DFT-PBEsol predicts that Cu2BaKTe4 (I4mm, #107) has a calculated density of 6.01 g/cm^3, a formation energy with respect to competing phases of 20 meV per atom and a density of states at the Fermi energy of 0.24 per eV per atom.
strained cells' levels (r2SCAN, without spin-orbit coupling) gives GaInCu2Te4 (I-4, #82) a conduction-band deformation potential of 6.5 eV.
DFT-r2SCAN gives Ru3ThB2 (P6/mmm, #191) a modulus of elasticity in shear of 110 GPa and a tensile modulus of 286 GPa.
r2SCAN+rVV10 predicts that As4SeS2 (R-3m, #166) has a formation energy from the elements of -0.04 eV/atom.
DFT-r2SCAN predicts that Ga3Y2 (Cmcm, #63) has a calculated density of 5.81 g/cm^3, a formation energy with respect to competing phases of 0 meV per atom, an energy of cohesion of 4.13 eV/atom and a density of states at the Fermi energy of 0.41 per eV per atom.
DFT-HSE06 predicts that Mo2YLiO8 (P-1, #2) has an average volume per atom of 13.1 Å3/atom. When Mo2YLiO8 (P-1) is measured, the volume is 13.00 Å³/atom (diffraction).
DFT-r2SCAN gives the (101) surface of Cu3SiSe4 (I-42m, #121) a surface energy γ of 0.46 J/m².
DFT-HSE06 gives orthorhombic SnCaO3 a total magnetic moment per atom of 0.00 μB/atom.
DFT-HSE06 predicts that MgSm6Ge2S14 (P3, #143) (remark: 4f levels left out) has a calculated direct band gap of 3.07 eV and a calculated band gap with SOC of 2.85 eV.
DFT-r2SCAN gives the (120) surface of Sc5Se4 (I4/m) a surface energy γ of 0.64 J/m².
DFT-r2SCAN gives Nb2B3 (Cmcm, #63) a ratio of the second-largest to the largest principal plasma energy of 0.89, a solar absorption efficiency of a flat surface of 36 %, a light transmittance τ_v of a layer of thickness 200 nm under daylight illumination of 0.00 %, a plasmonic quality factor −ε_1/ε_2 at 555 nm of 0.05, a reflectance (555 nm) of 54 % and a ΔR between polarizations at 555 nm of 3 points.
DFT-r2SCAN predicts that Fe5Pt4 (I4/mmm) has a spectral width of the hyperbolic region of 0.00 eV, a C* (CIE L*C*h) of 1, a perceptual lightness L* of 82, an a* of 1, a color coordinate b* of -1 and a smallest eigenvalue of the plasma frequency tensor of 5.41 eV.
DFT-r2SCAN gives C15 HfFe2 (Fd-3m) an average volume per atom of 14.4 Å3/atom.
DFT-r2SCAN gives Ni3ScB2 (Imma, #74) a formation energy from the elements of -0.56 eV/atom.
DFT-HSE06 predicts that Mg2CaSb2 (P-3m1, #164) has a calculated direct band gap of 2.05 eV, a calculated band gap with SOC of 1.15 eV, a calculated density of 3.88 g/cm^3 and a formation energy with respect to competing phases of -95 meV per atom. When it is measured, the density is 3.95 g/cm³ (Al2CaSi2 type, direct density measurement).
DFT-r2SCAN gives the (210) surface of Ti3P (P42/n) a surface energy γ of 2.16 J/m².